Calculated properties

Ca2Cl3Br (P-6m2, #187) | DFT-r2SCAN | V/N: 35.1 Å^3/atom
PtNiSi2 (Pmn21) | DFT-PBE | V/N: 13.9 Å^3/atom
In3AlGa2N6 (Cm, #8) | PET-OMat-S (machine-learned potential) | V/N: 13.6 Å^3/atom
Pb2GeSi3C3Sn3 (Cm, #8) | DFT (LDA) | V/N: 20.7 Å^3/atom
L1₁-ordered PtCu | MEAM (force field) | V/N: 13.8 Å^3/atom
ZrSiO4 (I-4m2, #119) | DFT-PBE | V/N: 11.7 Å^3/atom; vs expt.: ZrSiO4 (I41/amd): volume 10.90 Å³/atom (diffraction)
Pd4SeO3 (I-42m, #121) | MACE-MPA-0 (machine-learned potential) | V/N: 14.9 Å^3/atom
Ge3SiO8 (C2/m, #12) | DFT-PBEsol | V/N: 9.0 Å^3/atom
alpha-quartz GeO2 (P3221) | rigid-ion Morse (force field) | V/N: 16.6 Å^3/atom; vs expt.: volume 13.53 Å³/atom (diffraction)
In3PAs2 (Pmm2) | SevenNet-l3i5 (machine-learned potential) | V/N: 28.6 Å^3/atom
Rh2CoNiAl4 (P4/mmm, #123) | PET-OMat-S (machine-learned potential) | V/N: 12.8 Å^3/atom
HfZrO4 (P21/m, #11) | SevenNet-l3i5+D3(BJ) (machine-learned potential) | V/N: 11.3 Å^3/atom
hexagonal LaCl3 (P63/m) | DFT-PBE | V/N: 27.4 Å^3/atom
ZrTiSi4 (F222, #22) | PET-OMAD-S (machine-learned potential) | V/N: 15.1 Å^3/atom
TaNbAl6 (C2/m, #12) | SevenNet-0 (machine-learned potential) | V/N: 16.0 Å^3/atom
PdAgCuIn (P3m1, #156) | PET-OMat-S (machine-learned potential) | V/N: 17.3 Å^3/atom
Ta2WPtSi2Ge2 (Pm) | DFT-PBE | V/N: 15.9 Å^3/atom
ZrGe (Pnma, #62) | DFT-PBE | V/N: 18.9 Å^3/atom
Si2GeC (P-4m2, #115) | GFN1-xTB (tight binding) | V/N: 16.3 Å^3/atom
BaSrZrTiO6 (F-43m, #216) | DFT-PBEsol | V/N: 13.2 Å^3/atom
2H-SiC (P63mc) | DFT-PBE | V/N: 10.5 Å^3/atom; vs expt.: volume 10.34 Å³/atom (diffraction)
Te5Se (C2, #5) | DFT-PBEsol | V/N: 30.7 Å^3/atom
Pt2SSe3 (Cm, #8) | DFT-PBEsol | V/N: 19.2 Å^3/atom
HfZr3V2Re6 (P3m1, #156) | DFT-PBE | V/N: 17.2 Å^3/atom